In experiments on SrSi2 (I41/amd), the formation enthalpy is -0.4177 eV/atom (298 K, Knudsen effusion mass spectrometry and weight loss). When strontium disilicide (P63/mmc) is calculated with r2SCAN-L, the E_form is -0.3 eV/atom.
When Pt5Zn (P4/mmm) is calculated with r2SCAN meta-GGA, the volume is 15 Å3/atom.
We ran GFN1-xTB (tight binding) on Mo3S3Se2Te (P3m1) (remark: doubtful: it relaxed to a cell whose proportions differ from the given one's by over 8%) and found that its volume is 19 Å3/atom.
When CSeY2 (P63/mmc) is calculated with HSE12s, the theoretical energy band gap is 0.5 eV.
We ran HISS on Y3Ru2In (P4/mmm) and found that its volume is 22 Å3/atom.
As measured, unstrained Ca3OSn (Pm-3m) has a volume of 22.59 Å³/atom (diffraction). We ran B1WC on cubic antiperovskite Ca3OSn ((111) plane strained biaxially by -0.75%) and found that its volume is 22 Å3/atom.
We ran PET-MAD-S 1.6 (machine-learned potential) on ordered InP0.75As0.25 (P3m1) and found that its shear modulus (VRH average) is 28.73 GPa, its aggregate Young's modulus Y (VRH) is 74.77 GPa, its C11 is 103.6 GPa, its C12 is 47.90 GPa, its C13 is 34.30 GPa and its C33 is 124.0 GPa.
When Hf2NbPt (Fm-3m) is calculated with AM05+SOC, the mean density of states in a window of roughly ±0.2 eV centred on E_F is 1.111 states/eV per atom.